DFT results

Compound & Space group & Case & Method & Remark & Result & expt. \\
\hline
triclinic YScTe$_2$SeS & P1 & - & r²SCAN & - & magnetic moment per atom 0.00 Bohr magnetons per atom & - \\
Ag3In8Ga & C2 & - & r²SCAN & - & formation energy per atom -0.05 eV per atom & - \\
CdZnBr4 & I41cd & - & r²SCAN & - & atomic volume 33.1 Å³ per atom & - \\
Y3O & R-3c & (10-10) surface & r²SCAN & - & E$_{vac}$ − E$_F$ 2.87 eV & - \\
triclinic LaMg$_5$Sb$_9$Se$_9$S$_{11}$ & P1 & - & r2SCAN with the gap of HSE06, with independent particles & - & n$_{max}$ at 1310 nm 2.96 & - \\
Ta5GaSn2 & I4/mcm & - & r2SCAN, for the best-conducting or the mean polarisation & above a zero of ε1 at 0.98 eV that is too damped to count & first plasmon energy E$_p$ (best-conducting or mean polarisation) 20.24 eV & - \\
SiPN3 & Cc & - & derived from first-order quasi-harmonic phonons in HSE06 (with r2SCAN's k-mesh correction) & - & relaxation strength for thermoelastic damping at room temperature from HSE06 0.30 parts per thousand & - \\
trigonal K$_8$LiTe & P$\bar{3}$m1 & - & r²SCAN & - & B$_0$ 5 GPa & - \\
orthorhombic AlGe$_8$Sb & Pmn2$_1$ & - & r2SCAN+rVV10 & - & crystal density 5.08 g cm⁻³; energy relative to the most stable decomposition products 35 meV per atom; cohesive energy 3.92 eV per atom & - \\
trigonal Mg$_2$TiON$_2$ & P$\bar{3}$m1 & - & HSE06 & with a line 77% as strong at 741 cm⁻¹ & dominant Raman peak frequency from the HSE06 hybrid functional 500 cm-1 & - \\
hexagonal WB$_4$ & P6$_3$/mmc & (10$\bar{1}$2) face & r²SCAN & - & surface energy σ 3.40 J m-2 & - \\
monoclinic Be$_2$InGa$_3$Sn$_2$As$_8$ & P2 & - & r²SCAN & - & magnetic moment per atom 0.00 Bohr magnetons per atom & - \\
triclinic Y$_3$Cu$_8$MgO$_{16}$ & P1 & - & r2SCAN+U & - & shear modulus of elasticity 69 GPa; elastic modulus 180 GPa & - \\
Re$_{2}$SnO$_{6}$ & P4$_{2}$/mnm & no spin & r²SCAN & - & formation energy per atom -1.50 eV per atom & - \\
cubic Ba$_2$AgP & Fm$\bar{3}$m & temperature: 600, bands: hse06, carriers: holes, doping: 19 & AMSET without the carriers' screening of phonons (r2SCAN's bands fitted to HSE06's, with spin-orbit coupling) & - & Seebeck coefficient calculated with AMSET at 600 K and a hole concentration of 10¹⁹ cm⁻³ 442 μV/K; maximum p-type power factor at 600 K from AMSET 95.7 μW/(cm K²); (S²σ)_max for hole doping along the highest-PF axis (AMSET, T = 600 K) 95.7 μW/(cm K²); ratio of the maximum p-type power factor along the best axis to the worst-axis power factor at the same carrier concentration (AMSET, 600 K) 1.0; p-type zT_max at 600 K for an assumed κ$_{lat}$ 1.61 & - \\
cubic Dy$_3$Mg$_{13}$ & Pm$\bar{3}$m & - & GGA-PBEsol & - & shear modulus of elasticity 21 GPa; elastic modulus 55 GPa & - \\
rhombohedral Mg$_3$InAsSe$_3$ & R3m & start: r²SCAN, carriers: electrons & G0W0@r2SCAN, with spin-orbit coupling where it matters, averaged at 300 K, over all directions & - & average electron effective mass (G0W0) 0.13 m₀ & - \\
trigonal KCu$_3$S$_2$ & P$\bar{3}$m1 & - & DD-r2SCANH with spin-orbit coupling & - & calculated energy gap 2.53 eV & KCu3S2 (C2/m): band gap 1.46 eV (powder, UV-vis absorption) \\
tetragonal KFe$_2$As$_2$ & I4/mmm & - & r²SCAN & - & crystal density 4.62 g cm⁻³; energy relative to the most stable decomposition products -79 meV per atom; cohesive energy 3.58 eV per atom & - \\
trigonal PdPt$_2$Al$_6$ & P$\bar{3}$m1 & wavelength: 532, thickness: 10 & GGA-PBEsol & - & polarization contrast in reflectance at 532 nm 1 points & - \\
orthorhombic GeSi$_2$N$_2$ & Cmc2$_1$ & (310) face & r²SCAN & - & IP 5.04 eV & - \\
orthorhombic Y$_2$Sc$_4$SiS$_5$ & Cmmm & - & r2SCAN, from the optical spectrum & - & Drude plasma frequency 4.48 eV & - \\
trigonal InTeBr & P3m1 & - & r2SCAN+rVV10 & - & B$_0$ 20 GPa & - \\
wurtzite-derived MgGeN$_2$ & - & (110) face & r²SCAN & - & surface energy σ 1.92 J m-2 & - \\
tetragonal ordered Ga$_{0.25}$Al$_{0.75}$As & I$\bar{4}$2m & - & HSE06 & - & formation energy per atom -0.57 eV per atom & - \\
hexagonal Na$_3$Nb$_3$MoTe$_8$ & P6$_3$/mmc & - & r2SCAN+rVV10 with independent particles and HSE06's gap, at long wavelengths & - & Δn(ω→0) in the IPA 0.825; zero-frequency IPA refractive index n(0) 3.57 & - \\
hexagonal Mg$_2$BeP$_2$ & P6$_3$/mmc & - & r2SCAN with independent particles and G0W0's gap & - & variation of the optical absorption onset with polarisation 0.25 eV; high-frequency dielectric constant ε$_∞$ in the independent-particle approximation 6.46; theoretical maximum solar cell efficiency for a film 500 nm thick 1.3 %; linear absorption coefficient at a wavelength of 589 nm 0.00 per μm & - \\
Ba2CeO4 & P-62m & - & r²SCAN & - & magnetic moment per atom 0.00 Bohr magnetons per atom & - \\
orthorhombic Al$_2$CTe & Pna2$_1$ & wavelength: 405, thickness: 400, diameter: 20, bias: 0.8, gap: HSE06, bands: semilocal & HSE06, with r2SCAN's spin-orbit correction & - & calculated bandgap of the photodiode absorber 2.13 eV & - \\
orthorhombic Sr$_2$Bi$_2$ZnTi$_3$O$_{12}$ & Cmm2 & (100) face & r²SCAN & - & surface energy σ 1.53 J m-2 & - \\
cubic ScZrPd$_6$ & Fm$\bar{3}$m & (331) face & r²SCAN & - & surface energy σ 2.00 J m-2 & - \\
cubic HfOS & P2$_1$3 & carriers: holes & full matrix elements in PBEsol, on HSE06's bands & - & hole mobility μ$_h$ (full matrix elements) 42 cm² V⁻¹ s⁻¹ & - \\